PBEsol run on Ca3InN3 (P63/m), (0001) surface, 5.0 Å film finished: theoretical band gap = 1.1 eV
r2SCAN run on Ni3Sn (P63/mmc), (0001) surface, 4.2 Å film finished: theoretical band gap = 0.0 eV; vs experimental value: bulk Ni3Sn (P63/mmc): band gap = 0 eV (metallic, no gap)
HSE12s run on monoclinic Zr3Ni2Si4 (C2/m, No. 12), (110) facet, 10.8 Å thick layer finished: theoretical band gap = 0.0 eV
BEEF-vdW run on monoclinic Sr5Ga2 (C2/c, No. 15) finished: theoretical band gap = 0.0 eV
LDA run on RhCo (P4/mmm) finished: theoretical band gap = 0.0 eV
HSE06 run on CoPtCuAl5, (110) film, about 8 Å thick, with Ti for the outermost Al finished: theoretical band gap = 0.0 eV
HSE12s run on tetragonal KLiCrO4 (I-4, No. 82), (100) facet, 11.0 Å thick layer finished: theoretical band gap = 4.4 eV
HISS run on YAlO3, (010)-oriented film, thickness t ≈ 11 Å (ordered-cell indices) finished: theoretical band gap = 6.1 eV
HSE06 run on orthorhombic ScNbPt2Sn2 (Pmn21, No. 31), (100) facet, 8.8 Å thick layer finished: theoretical band gap = 0.3 eV
HSEsol run on Sr4O3F2 (C2/m), (010) surface, 7.2 Å film finished: theoretical band gap = 3.1 eV
HISS+SOC run on orthorhombic WCr (Imma, No. 74), (001) facet, 12.8 Å thick layer finished: theoretical band gap = 0.0 eV
PBEsol+D3 run on orthorhombic AuF2 (Cmce, No. 64) finished: theoretical band gap = 0.0 eV
HSEsol run on LaYLu2O6 (Pmn21) finished: theoretical band gap = 6.3 eV
HSE06 run on ScRh3 (Pm-3m), (111) surface, 9.0 Å film finished: theoretical band gap = 0.0 eV
HSE06+D3 run on rhombohedral Ga2SnI6 (R3, No. 146), 2D sheet, 1L finished: theoretical band gap = 3.1 eV
vdW-DF3-opt2 run on orthorhombic RbCuO2 (Cmcm, No. 63) finished: theoretical band gap = 1.1 eV